DFT results

Compound; Space group; Theory; Result; measured
Ba3CaLa2Cu6O13; Cm; DFT-r2SCAN; formation enthalpy -2.07 eV per atom; -
Au2CuGe; P4/mmm; DFT-r2SCAN; "rigidity modulus 22.2 GPa; E 62.9 GPa; Poisson coefficient 0.42; density 13.6 g cm⁻³; B 124 GPa; universal anisotropic index 2.2"; -
RuSb4; C2/c; r2SCAN+rVV10; "real permittivity ε′ at 633 nm 21; absorptive part ε_2 of the complex permittivity for 633 nm light 20"; -
Ti4AuAsN2; P-6m2; DFT-r2SCAN; average volume per atom 13.1 A^3/atom; -
Sr3CaRu2O9; P2_1/c; DFT-r2SCAN; "m*_h,b 3.7 m_e; hole eff. mass (c direction) 3.8 m_e; hole effective mass along the a axis 17 m_e"; -
Hf6WBi2; P-62m; DFT-r2SCAN; "Hf 5d partial density of states at the Fermi level per eV per Hf atom 0.67; W 5d partial density of states at the Fermi level per eV per W atom 0.51; Bi 6s partial density of states at the Fermi level per eV per Bi atom 0.004; Bi 6p partial density of states at the Fermi level per eV per Bi atom 0.074"; -
BaNi3Si2; C2/m; DFT-r2SCAN; "R(450 nm) 43 %; R(550 nm) 51 %; R(633 nm) 56 %; R(650 nm) 57 %"; -
Ti3NSe3; P2_1/m; DFT-r2SCAN; "⟨V_Bader⟩(Ti) 9.6 Å^3; ⟨V_Bader⟩(N) 12.8 Å^3; ⟨V_Bader⟩(Se) 26.2 Å^3"; -
BaSr2Ca; Pmm2; DFT-r2SCAN; "C11 21.4 GPa; C12 12.2 GPa; C13 3.3 GPa; C22 12.3 GPa; C23 9.8 GPa; C33 21.2 GPa"; -
Ba2ScO3Br; P4/nmm; DFT-r2SCAN; "in-plane (ab) electron effective mass 0.56 m_e; c-axis electron effective mass 3.4 m_e"; -
V3CrIr4; Cmmm; DFT-r2SCAN; "rigidity modulus 130 GPa; E 334 GPa; Poisson coefficient 0.29; density 14.8 g cm⁻³; B 260 GPa; universal anisotropic index 0.97"; -
Ag5Au5Sn2; C2/m; DFT-r2SCAN; "per-atom electron population of the occupied Ag(4d) states 9.9; silver 4d band centre (filled states only, Fermi level at zero) -4.81 eV; per-atom electron population of the occupied Au(5d) states 9.7; gold 5d band centre (filled states only, Fermi level at zero) -4.62 eV; per-atom electron population of the occupied Sn(5s) states 1.7; tin 5s band centre (filled states only, Fermi level at zero) -7.41 eV"; -
Sc2Rh4Pd2B; I4/mmm; DFT-r2SCAN; "R(450 nm) 57 %; R(550 nm) 57 %; R(633 nm) 54 %; R(650 nm) 53 %"; -
β-SrNH; -; DFT-r2SCAN; conduction-band effective mass 0.65 m_e; -
Ba8Y3Pt4O18; Pm-3m; DFT-r2SCAN; incompressibility 106 GPa; -
Tl3Mo10O30; C2/m; r2SCAN+U; "⟨V_Bader⟩(Tl) 29.6 Å^3; ⟨V_Bader⟩(Mo) 9.3 Å^3; ⟨V_Bader⟩(O) 14.5 Å^3"; -
CoAl2; P-62m; DFT-r2SCAN; "R(450 nm) 46 %; R(550 nm) 43 %; R(633 nm) 46 %; R(650 nm) 47 %"; -
Sc4Sb3P; Cmmm; DFT-r2SCAN; "unscreened plasma energy of the conduction electrons 2.49 eV; minimum unscreened plasma energy over polarizations 2.33 eV; position of the lowest plasmon resonance 15.98 eV; total solar absorptance of an opaque surface 56 %; visible transmittance T_vis at a film thickness of 10 nm 34 %; hyperbolic spectral bandwidth Δ(ħω) 0.00 eV"; -
C10H7Br2NO3S; P-1; r2SCAN+rVV10; conduction-band effective mass 6.50 m_e; -
HfTiZn6; P-6m2; DFT-r2SCAN; "wavelength of the dip in R(λ) 500 nm; reflectance at the local minimum of the reflection spectrum 48 %"; -
Ca2LaTaO6; C2/m; DFT-r2SCAN; "m_h* (12° from c*) 2.1 m_e; m*_h,b 2.1 m_e; valence-band hole effective mass at an angle of 12° to a 7.3 m_e"; -
Ti5ZnIn2; I4/mmm; DFT-r2SCAN; "per-atom electron population of the occupied In(5p) states 2.5; indium 5p band centre (filled states only, Fermi level at zero) -3.28 eV"; -
CuAl; Pm-3m; DFT-r2SCAN; "real permittivity ε′ at 633 nm -24; absorptive part ε_2 of the complex permittivity for 633 nm light 39"; -
CsHg(NO3)Cl2; P6_3/mmc; DFT-HSE06; "calculated minimum direct band gap 4.84 eV; calculated band gap in the presence of spin-orbit coupling 4.84 eV; calculated E_g^dir (with SOC) 4.84 eV"; band gap 3.1 eV